Within GGA-PBE, Heusler Co2SnZr is found to have a volume of 15.6 Å³/atom. In the lab, Co2SnZr (Fm-3m) shows a volume of 15.13 Å³/atom (diffraction).
Within r2SCAN+rVV10, tetragonal Cl6NaTl2Y in I4/m is found to have a volume of 27.9 Å³/atom.
Within r²SCAN, monoclinic Cd2Hg2Np in C2/m is found to have a volume of 24.7 Å³/atom.
Within r²SCAN, orthorhombic distrontium cerium oxide in Pbam is found to have a volume of 16.3 Å³/atom.
Within r2SCAN+rVV10, monoclinic AsS2 in Pm is found to have a volume of 24.1 Å³/atom.
SrSnS2 in P21/c was studied in r2SCAN+rVV10, where its volume equals 26.0 Å³/atom.
Within r²SCAN, orthorhombic BaH3Na in Imma is found to have a volume of 15.9 Å³/atom.
Within r²SCAN, cubic Ni4TmZn in F-43m is found to have a volume of 13.0 Å³/atom.
CaZrN2 in R-3m was studied in r²SCAN, where its volume equals 13.3 Å³/atom.
trigonal Ag2Cl6Sn in P-31m was studied in GGA-PBEsol, where its volume equals 23.3 Å³/atom.
cubic FrO3Pa in Pm-3m was studied in r2SCAN+rVV10, where its volume equals 17.6 Å³/atom.
hexagonal CuGe3Hf5 in P6_3/mcm was studied in r²SCAN, where its volume equals 17.9 Å³/atom.
Within r²SCAN, tetragonal ErIr2Si2 in I4/mmm is found to have a volume of 16.2 Å³/atom.
Within r²SCAN, monoclinic N2Se3Sm4 in C2/m is found to have a volume of 24.6 Å³/atom.
monoclinic Ga4O7Sr in C2/c was studied in r²SCAN, where its volume equals 14.2 Å³/atom. In the lab, it shows a volume of 14.11 Å³/atom (diffraction).
Within r2SCAN+rVV10, Pb4CdO4I2 in C2/m is found to have a volume of 23.2 Å³/atom.
Within r²SCAN, tetragonal dinickel boride in I4/mcm is found to have a volume of 8.5 Å³/atom. Experiment gives Ni2B (I4/mcm) a volume of 8.82 Å³/atom (diffraction).
Within r2SCAN+rVV10, orthorhombic BInO2 in Cmc2_1 is found to have a volume of 14.5 Å³/atom.
Within r2SCAN+rVV10, tetragonal Na2S4W in I-42m is found to have a volume of 25.2 Å³/atom.
Within DFT-LDA, NaLi2Ag in P4/mmm is found to have a volume of 19.1 Å³/atom.
Within r2SCAN+D4, cubic yttrium oxide fluoride in F-43m is found to have a volume of 12.9 Å³/atom. In experiments on YOF (R-3m), the volume is 13.10 Å³/atom (diffraction).
LiMnO2 in Pmmn was studied in r2SCAN+U, where its volume equals 9.2 Å³/atom. In the lab, it shows a volume of 9.23 Å³/atom (diffraction).
Li2SiS3 in Cmc21 was studied in r2SCAN+rVV10, where its volume equals 19.3 Å³/atom.
Within r²SCAN, monoclinic LaSSe2Y in P2_1/m is found to have a volume of 26.9 Å³/atom.